[SCAN] HgO [P63mc]: volume = 17 Å³ per atom [experiment: HgO (Imm2): volume = 16.13 Å³/atom (diffraction)]
[PET-OMAD-S (machine-learned potential)] PbSi2C2 [R3m] (remark: doubtful: it includes the strain energy of another functional's geometry): energy of formation = 0.5 eV per atom
[DFT-r2SCAN] Ba6SbP5 [P31m]: energy of formation = -1.2 eV per atom
[GW (G₀W₀@HSE06)] MgCd2SSe2 [P3m1]: computed smallest direct gap = 2.064 eV